tantalum niobium oxide (TaNbO5) (P21/m) / SevenNet-l3i5 (machine-learned potential) / atomic volume 14.4 Å3/atom
(1 0 0)-oriented intermetallic PdNi4 surface (C2/m), 7.2 Å thick / DFT (LDA) / magnetization M 0.60 Bohr magnetons per atom
(0 0 1)-oriented intermetallic Pd4Au2Cu5 surface (C2/m), 11.6 Å thick / DFT-r2SCAN / mean nearest-neighbour (NN) spacing 2.594 Å / film thickness measured between the outermost atomic centers 10.94 Å / minimum nearest-neighbour distance 2.537 Å
intermetallic ZrRu (Cmcm) / BLYP / heat of formation -0.62 eV/atom; vs experiment: ZrRu (Pm-3m): formation enthalpy = -137 kJ/mol (calorimetry)
Sr3CaSe4 (Pm-3m) / HSEsol / calculated E_gap 2.92 eV
In3GaAlAs3Sb2 (Cm) / DFT-r2SCAN / average distance from Ga to its 4 nearest neighbors 2.604 Å / average distance from In to its 4 nearest neighbors 2.707 Å
1T-SnS2, point defect Li_Sn, 16.7% Li doping / r²SCAN+rVV10 / total spin moment per cell 3 μB / maximum site-projected spin moment 0.390 μB
calcium gold silver nitride (Ca4AuAgN2) (Amm2), (0 1 0) surface, 8.8 Å thick / SevenNet-l3i5+D3(BJ) (machine-learned potential) / surface energy 1.18 J m⁻²
intermetallic Mg2InGa (P4/mmm), neutral point defect In_Mg, simulation box of 32 atoms / DFT-r2SCAN / average DOS within approximately ±0.4 eV of the Fermi level 0.346 states/eV per atom
zirconium iridium silicide (ZrIrSi) (Pnma) / MACE-MPA-0 (machine-learned potential) / atomic volume 16.4 Å3/atom
Heusler ScNi2Ga, neutral point defect Ni_Sc, simulation box of 32 atoms / optPBE-vdW / average DOS within approximately ±0.4 eV of the Fermi level 0.688 states/eV per atom
manganese rhodium germanide (Mn2Rh3Ge) (Cmmm), (0 1 0) surface, 12.8 Å thick / DFT-HSE06 / vacuum work function 4.50 eV
Cs2OsO2Cl4 (I4/mmm), (100) surface, 7.2 Å film / DFT-r2SCAN / calculated E_gap 2.03 eV
Cd3Hg3S2Te4 (Pm), Cl substituting for Te (site 3 of 4), 1 in 8 / DFT-PBEsol / energy of substitution -0.43 eV
Cu3AsS4 (P-43m), Pt substituting for Cu, 1 in 12 / DFT-r2SCAN / ⟨dNN⟩ (dopant site, 4-fold coordination) 2.317 Å / ΔV/V (per-atom volumes) 1.110 %
cobalt palladium selenide (Co4PdSe8) (I-4m2), point defect Fe_Co, site fraction 1/8 / DFT-PBEsol / energy of substitution 0.18 eV
intermetallic Ag13In3 (Amm2) / r²SCAN+SOC (remark: doubtful) / average DOS within approximately ±0.4 eV of the Fermi level 0.252 states/eV per atom
zinc telluride (ZnTe) (F-43m) / DFT (LDA) / calculated widest band gap in the vicinity of the Fermi level 1.288 eV / calculated HOMO-LUMO energy gap ΔEHL 1.288 eV; vs experiment: band gap = 2.3 eV (zincblende)
HfTi3C2Se2 (P3m1), point defect N_C (next to 3 Hf and 3 Ti), site fraction 1/8 / TM (remark: doubtful: it includes the strain energy of another functional's geometry) / energy of substitution -1.23 eV
tantalum tin telluride (Ta2SnTe6) (C2/m) / r²SCAN+rVV10 / lattice constant a 17.82 Å / cell parameter along the b axis 3.753 Å / lattice constant c 8.154 Å / mass per unit volume 7.877 g/cm3 / mean nearest-neighbour (NN) spacing 2.816 Å / lattice parameter β (conventional cell) 105.6 °
InGa4P2As3 (I-4m2), neutral point defect P_Ga (next to 4 As), 50 atoms per supercell, pure elements as reference / r²SCAN+D4+SOC (remark: doubtful: it includes the strain energy of another functional's geometry) / energy of formation 2.84 eV
CaNiAsN (P4/nmm) / r²SCAN+rVV10 / atomic volume 14.6 Å3/atom
(1 1 0)-oriented intermetallic Hf2VPt surface (P4/mmm), 9.2 Å thick / BLYP / magnetization M 0.41 Bohr magnetons per atom
Ag2GeTe3 (Cc), point defect Ga_Ge, site fraction 1/6 / DFT-HSE06 / calculated widest band gap in the vicinity of the Fermi level 0.327 eV / calculated HOMO-LUMO energy gap ΔEHL 0.000 eV; vs experiment: undoped Ag2GeTe3 (phase not stated): band gap = 0.25 eV (thermal gap, transport)
W2Sn2S7Se (Cm), neutral Se-on-Sn antisite (next to 5 S and 1 Se), 36-atom cell / DFT-r2SCAN / average DOS within approximately ±0.4 eV of the Fermi level 0.270 states/eV per atom
intermetallic Hf2TiRu (P4/mmm) / DFT (LDA) / calculated E_gap 0.00 eV
Ta2WMoN4 (P2/m) / DFT-HSE06 / average DOS within approximately ±0.4 eV of the Fermi level 0.318 states/eV per atom
Hf3In (P63/mmc) / DFT-HSE06 / calculated E_gap 0.00 eV
Bi2Te3-type In2Te3, point defect Na_In, site fraction 1/14 / DFT-r2SCAN (remark: doubtful: the cells may differ in a second way, such as a distortion that only some of them made, so their differences needn't come from the stated change) / average DOS within approximately ±0.4 eV of the Fermi level 0.372 states/eV per atom
(1 0 0)-oriented intermetallic CrPtNi3 surface (C2/m), 6.3 Å thick / HISS / calculated E_gap 0.00 eV
intermetallic Au3Cu2, slab model of the (001) surface, t_film ≈ 13 Å, surface ∥ parent {111}_tet / DFT-PBEsol (remark: doubtful) / average DOS within approximately ±0.2 eV of the Fermi level 0.316 states/eV per atom
Ag2ZnSiTe4 (Fmm2) / SevenNet-l3i5 (machine-learned potential) / atomic volume 30.8 Å3/atom